Calculations on a neutral Se vacancy in Cd4S3Se (space group P-43m) (32-atom cell, from the pure elements) with PBE+D3(BJ) (remark: doubtful: it includes the strain energy of another functional's geometry) yield a defect formation energy of 2.89 eV.

Calculations on D022 Ni3Nb with r²SCAN yield a density of states within about 0.2 eV of the Fermi energy of 0.407 states/eV per atom and a mean magnitude of the group velocity on the Fermi surface of 4.143 10⁵ m/s.

With HSE06, we obtain for the (11-20) surface of InGaP2 (space group No. 156) (6.0 Å thick film) a calculated Eg^dir of 2.111 eV. In the lab, bulk InGaP2 (alloy, F-43m) shows a band gap of 1.9 eV (295 K).

With PBEsol, we obtain for the (100) surface of orthorhombic NiGe (10.6 Å thick film) a surface energy of 2.02 J m⁻².

With PBE, we obtain for Al7InP4As2Sb2 (space group No. 8) (remark: doubtful: it includes the strain energy of another functional's geometry) a mixing enthalpy with respect to Pm In4P2AsSb and Pm Al4P2AsSb of 5.831 meV per atom.

Calculations on the (11-20) surface of RbSbF6 (space group No. 148) (3.9 Å thick film) with r²SCAN yield a calculated VBM–CBM gap of 6.69 eV.

With SevenNet-0 (machine-learned potential), we obtain for a F substitutional on O (site 3 of 6) in CuZnO2 (space group No. 156) (substituted fraction x = 1/18) a substitutional energy of -1.12 eV.

With PET-OMat-S (machine-learned potential), we obtain for the (10-10) surface of Na2LiSn (space group No. 194) (8.7 Å thick film) a surface energy of 0.52 J m⁻².

With LDA, we obtain for an ultrathin sheet of MoPI (space group No. 186) (thickness of 2 layers) a density of states within about 0.2 eV of the Fermi energy of 0.484 states/eV per atom.

Calculations on a sheet of PdPtTeSeS2 with PBEsol (remark: doubtful) yield an E_vac − E_VBM of 5.01 eV.

Calculations on Hf3ZrSe2S2Te4 (space group Cm) with PBE+D3(BJ) yield a density ρ of 7.194 g/cm³, a mean NN distance of 2.668 Å, a unit cell dimension a of 26.39 Å, a length of lattice vector b of 3.758 Å, a lattice constant c of 6.525 Å and a β (conventional cell) of 104.1 degrees.

With PBE, we obtain for the (100) surface of InAl2P3 (space group No. 44) (8.0 Å thick film) an EA of 4.11 eV.